With HSE, we obtain for the rock-salt tin selenide (001) surface (Fm-3m) (6.0 Å slab) a computed electronic band gap of 1.47 eV. When bulk SnSe (B29, Pnma) is measured, the band gap is 0.88 eV.
Calculations on a (010) film of Cu2Ni (thickness ≈ 11 Å) with GGA-PBEsol yield a computed electronic band gap of 0.00 eV.
Calculations on the (11-20) surface of WRu (R-3m) (6.9 Å film) with GGA-PBE yield a computed electronic band gap of 0.00 eV. Experiment gives bulk WRu (phase not stated) a band gap of 0 eV (a metal, no gap).
Calculations on the MoWN (110) surface (I41md) (7.5 Å slab) with GGA-PBEsol yield a computed electronic band gap of 0.00 eV.
With GGA-PBE, we obtain for the potassium iodide (001) surface (Fm-3m) (14.0 Å slab) a computed electronic band gap of 3.91 eV. Experimentally, bulk KI (rocksalt, Fm-3m) has a band gap of 6.3 eV (80 K, direct, Γ15(3/2)-Γ1 interband threshold, optical absorption).
With PBE+D3, we obtain for the (100) surface of AgLiS (Cmcm) (9.0 Å film) a computed electronic band gap of 2.16 eV.
With rVV10, we obtain for a sheet of hexagonal graphite (carbon) (layer count 2) a computed electronic band gap of 0.00 eV. In the lab, C (P63/mmc) shows a band gap of 0.0 eV (film, 1 layer, electrical transport in field-effect transistors).
With PW91, we obtain for the ordered Ta0.5Nb0.5C (110) surface (P4/mmm) (4.4 Å slab) a computed electronic band gap of 0.00 eV.
With GGA-PBE, we obtain for the (11-20) surface of HfZrN2 (P-6m2) (9.5 Å film) a computed electronic band gap of 0.00 eV.
Calculations on Re6V2ZrHf3 (P3m1) with GGA-PBE yield a computed electronic band gap of 0.00 eV.
Calculations on a sheet of MgCdCl4 (C2/m) (1 layer) with HSE yield a computed electronic band gap of 5.69 eV.
Calculations on the RhIr (110) surface (Pmmm) (8.9 Å slab) with MS2 yield a computed electronic band gap of 0.00 eV.
With GGA-PBEsol, we obtain for the titanium diarsenide (010) surface (Pnnm) (3.3 Å slab) a computed electronic band gap of 0.00 eV.
Calculations on HoBi (Fm-3m) with GGA-PBEsol yield a computed electronic band gap of 0.00 eV. Measurements on it find a band gap of 0 eV (metallic, no gap).
Calculations on InSc2N3 (I4/mmm) with HSE yield a computed electronic band gap of 1.51 eV.
With revPBE, we obtain for the rock-salt yttrium bismuthide (001) surface (Fm-3m) (6.3 Å slab) a computed electronic band gap of 0.00 eV. In experiments on bulk YBi (Fm-3m), the band gap is 0 eV (metallic, no gap).
With WC, we obtain for the WC-type tantalum nitride (11-20) surface (7.4 Å slab) a computed electronic band gap of 0.00 eV. Experimentally, bulk TaN (ε, hexagonal B35) has a band gap of 0 eV (a metal, no gap).
Calculations on the B2NP (11-20) surface (R3m) (5.8 Å slab) with GGA-PBE yield a computed electronic band gap of 1.17 eV.
Calculations on the WSiGe (010) surface (Cmmm) (4.0 Å slab) with GGA-PBE yield a computed electronic band gap of 0.00 eV.
Calculations on a sheet of antimony selenide (Pnma) (layer count 2) with LDA yield a computed electronic band gap of 0.66 eV. When bulk Sb2Se3 (Pnma) is measured, the band gap is 1.2 eV (300 K).
Calculations on a sheet of W2NbTaS8 with GGA-PBE yield a computed electronic band gap of 0.00 eV.
Calculations on the (10-10) surface of WTiC2 (R-3m) (4.4 Å film) with GGA-PBEsol yield a computed electronic band gap of 0.00 eV.
Calculations on a sheet of Sn4S4TeSe3 with GGA-PBEsol yield a computed electronic band gap of 0.39 eV.
With HSE06@PBE, we obtain for W2MoS4Se2 (Cm) a computed electronic band gap of 1.28 eV.